Simulation summary

| Compound | Symmetry | Functional | Calculated Eg [eV] | observed |
|---|---|---|---|---|
| BiSeBr | P21/m | HSE06+D3 | 1.93 | BiSeBr (Pnma): band gap = 1.5 eV (experimental value quoted from Springer Materials) |
| Na4ZnAs2 | R-3m, rhombohedral | DFT-HSE06 | 1.17 | - |